DFT results

## Sc$_{4}$TeSe$_{5}$ (space group C2)
GGA-PBEsol results
V/N: 24 Å^3/atom

## Sc$_{10}$CoNi (space group P-1)
SevenNet-0 (machine-learned potential) results
V/N: 22 Å^3/atom

## AgAlSe$_{2}$ (space group Fdd2)
r²SCAN results
V/N: 25 Å^3/atom
measured: AgAlSe2 (I-42d): volume 23.83 Å³/atom (diffraction)

## BaSiGe (space group P2/c)
r²SCAN results
V/N: 27 Å^3/atom

## LaCrCl$_{6}$ (space group Fm-3m)
GGA-PBEsol results
V/N: 32 Å^3/atom

## CrB-type NiB
GGA-PBEsol results
V/N: 8 Å^3/atom
measured: volume 8.02 Å³/atom (diffraction)

## MgCu$_{3}$Zn$_{2}$ (space group P6$_{3}$/mmc)
GGA-PBEsol results
V/N: 13 Å^3/atom

## NiAgCu$_{3}$ (space group R3m)
GGA-PBEsol results
V/N: 12 Å^3/atom

## Ta$_{3}$Nb$_{3}$B$_{8}$ (space group P-1)
GGA-PBEsol results
V/N: 10 Å^3/atom

## BaZnCl$_{4}$ (space group Pbcn)
GGA-PBEsol results
V/N: 28 Å^3/atom
measured: volume 28.37 Å³/atom (diffraction)

## Rb$_{2}$PdF$_{3}$Cl (space group Amm2)
HSE results
V/N: 24 Å^3/atom

## ZnSiO$_{3}$ (space group Ibam)
GGA-PBEsol results
remark: doubtful: the cells may differ in a second way, such as a distortion that only some of them made, so their differences needn't come from the stated change
V/N: 14 Å^3/atom
measured: ZnSiO3 (C2/c): volume 11.05 Å³/atom (diffraction)

## MnGa$_{2}$O$_{4}$ (space group C2/m)
r²SCAN results
remark: not the ground state
V/N: 11 Å^3/atom

## Al$_{2}$Te$_{3}$ (space group Cc)
r²SCAN results
V/N: 33 Å^3/atom

## Ti$_{3}$AuAl$_{2}$ (space group Cmmm)
r²SCAN results
V/N: 16 Å^3/atom

## InGa$_{4}$P$_{2}$Sb$_{3}$ (space group R3m)
MACE-MPA-0 (machine-learned potential) results
V/N: 27 Å^3/atom

## Pd$_{5}$AuIn$_{2}$ (space group I4/mmm)
PET-OMAD-S (machine-learned potential) results
V/N: 16 Å^3/atom

## YNpH$_{4}$ (space group P4/mmm)
DFT-LDA results
V/N: 11 Å^3/atom

## LuSc$_{3}$Nb$_{4}$Si$_{4}$ (space group I4mm)
r²SCAN results
V/N: 19 Å^3/atom

## Mg$_{2}$ZrTiO$_{6}$ (space group R3)
r²SCAN results
V/N: 11 Å^3/atom

## Ce$_{2}$PtRh$_{5}$B$_{2}$ (space group I4/mmm)
SevenNet-0 (machine-learned potential) results
V/N: 15 Å^3/atom

## Ag$_{2}$BiSbF$_{8}$ (space group I4/mmm)
PET-MAD-S 1.6 (machine-learned potential) results
V/N: 15 Å^3/atom

## Hf$_{2}$ZrTiO$_{2}$ (space group C2/m)
r²SCAN results
V/N: 15 Å^3/atom

## Ba6Ni2S3O5 (space group C2)
GGA-PBEsol results
V/N: 22 Å^3/atom